First-principles data

With DFT (r2SCAN), we obtain for LuNi (Pnma) an average volume per atom of 18.4 Å^3/atom.
With DFT (r2SCAN), we obtain for Ce2GaB9 (Cmmm) an average volume per atom of 11.5 Å^3/atom.
With DFT (r2SCAN), we obtain for Bi3AsO6 (R-3m) an average volume per atom of 17.9 Å^3/atom.
Calculations on Li3Mn2Cu2P3 (I4mm) with DFT (r2SCAN) yield an average volume per atom of 14.1 Å^3/atom.
Calculations on BaAg2S2 (I4/mmm) with HSEsol yield an average volume per atom of 21.8 Å^3/atom. In experiments on BaAg2S2 (P-3m1), the volume is 23.97 Å³/atom (diffraction).
With DFT (r2SCAN), we obtain for RbBa2Ta3O10 (P4/mmm) an average volume per atom of 15.4 Å^3/atom.
With DFT (r2SCAN), we obtain for CsNa3Th2F12 (P-3) an average volume per atom of 15.1 Å^3/atom.
Calculations on YNi9Si4 (I4/mcm) with DFT (r2SCAN) yield an average volume per atom of 12.0 Å^3/atom.
With HSEsol, we obtain for Rb2LiP (Cmcm) an average volume per atom of 30.7 Å^3/atom.
With DFT (r2SCAN), we obtain for Pd2Sn (Pnma) an average volume per atom of 16.8 Å^3/atom.
With DFT (PBE), we obtain for HoTl (P4/mmm) an average volume per atom of 26.9 Å^3/atom. Measurements on HoTl (Pm-3m) find a volume of 25.74 Å³/atom (diffraction).
With r²SCAN+rVV10, we obtain for CsLa2CuSe6 (C2/m) an average volume per atom of 29.6 Å^3/atom.